* Pb3SnHgS5 (space group R3m): PET-OMat-S (machine-learned potential) average volume per atom 25.5 Å3/atom
* Ruddlesden-Popper Sr2SnO4 (space group No. 139): revTPSS average volume per atom 15.1 Å3/atom
* C10H2F4O2Se (space group No. 2): r²SCAN+D3(BJ) formation energy from the elements -0.46 eV/atom
* ordered Mg0.75Cd0.25O (space group No. 47): PBEsol hole effective mass mh* harmonically averaged over directions 1.212 m_e
* Ag2FeCuBi2O8 (space group No. 81): PBEsol average volume per atom 14.5 Å3/atom
* CrPt4Ni3 (space group I4/mmm), -1.2% uniaxial strain along [001]: TM magnetization M 0.58 μB/atom
* VGe2 (space group No. 139): HSE06 (remark: doubtful: it includes the strain energy of another functional's geometry) formation energy from the elements -0.13 eV/atom
* ScFeC2 (space group Amm2), on the lattice of ErFeC2: PBEsol+SOC electronic density of states near the Fermi level (within about 0.2 eV) 0.613 states/eV per atom, maximum spin magnetic moment on a single atom 0.730 μ_B, magnitude of the largest atomic orbital magnetic moment 0.020 μ_B
* Lu2BiO2 (space group No. 139), pressure: 16 GPa: PET-OMat-S (machine-learned potential) average volume per atom 16.4 Å3/atom
* Hg2ZnS2Se (space group No. 107), lattice fixed to that of Cd2ZnS2Se: LDA electronic density of states near the Fermi level (within about 0.2 eV) 0.338 states/eV per atom
* Sc4AlSiNO8 (space group No. 14), lattice fixed to that of Y4AlSiNO8: r²SCANh calculated direct band gap 4.877 eV
* MgHg5Te6 (space group No. 156), +1% [11-20] uniaxial strain: SevenNet-l3i5 (machine-learned potential) average volume per atom 36.8 Å3/atom
* PbGe3 (space group No. 115): r2SCAN formation energy from the elements 0.17 eV/atom
* La3In2Ga (space group No. 164), (11-20) plane strained biaxially by +0.8%: mBEEF electronic density of states near the Fermi level (within about 0.2 eV) 0.544 states/eV per atom
* Cs2Pb2AsP (space group R3m): PBEsol conduction-band effective mass 0.38 m_e
* La2InO2 (space group No. 139), (001) plane strained biaxially by -1.6%: r2SCAN average volume per atom 24.1 Å3/atom
* Rb3RhO4 (space group No. 139): r2SCAN magnetization M 0.25 μB/atom
* HgSnAs2 (space group Pmn21): HSE06 (remark: doubtful) electronic density of states near the Fermi level (within about 0.4 eV) 0.071 states/eV per atom
* Ba2HfBiO6 (space group No. 148): rMS-RPBEl formation energy from the elements -2.40 eV/atom
* orthorhombic perovskite LaCrO3: r2SCAN (remark: not the ground state) average volume per atom 11.9 Å3/atom; vs measured: volume 11.68 Å³/atom (11 K, diffraction)
* TaCo4Cu (space group F-43m): r2SCAN (remark: doubtful) magnetization M 0.94 μB/atom
* Mo5Pd (space group No. 123): r2SCAN electronic density of states near the Fermi level (within about 0.2 eV) 1.006 states/eV per atom
* W4IrRhAl6 (space group P-3m1), on the lattice of Nb4IrRhAl6: r2SCAN average nearest-neighbor distance ⟨dNN⟩ 2.574 angstrom, mean W-site bond distance (CN = 16) 3.010 angstrom
* TaCr2InB4 (space group Pmmm): HSE06 average volume per atom 10.0 Å3/atom
* BaPdAs (space group No. 187): sX-LDA calculated Eg 0.00 eV
* LaYO3 (space group No. 148), R-3-type order, 50% pairs of dissimilar atoms: HSE06 formation energy from the elements -3.61 eV/atom
* CrPt2Al (space group No. 123), lattice fixed to that of CrPt2Ga: LDA electronic density of states near the Fermi level (within about 0.4 eV) 0.560 states/eV per atom, maximum spin magnetic moment on a single atom 3.155 μ_B
* Rb2In2As2O (space group No. 12): revM11 calculated direct band gap 5.569 eV, median optical transition energy 9.107 eV
* Zr6WPd (space group No. 139), lattice fixed to that of Nb6WPd: r2SCAN average nearest-neighbor distance ⟨dNN⟩ 2.784 angstrom, mean Zr-site bond distance (CN = 14) 3.025 angstrom
* Ba6Pt5O15 (space group No. 155): PBEsol average volume per atom 15.3 Å3/atom
* MoFeCoGe (space group No. 216): PBEsol formation energy from the elements -0.02 eV/atom
* Lu2Al3P3S3 (space group No. 25): PBEsol average volume per atom 24.4 Å3/atom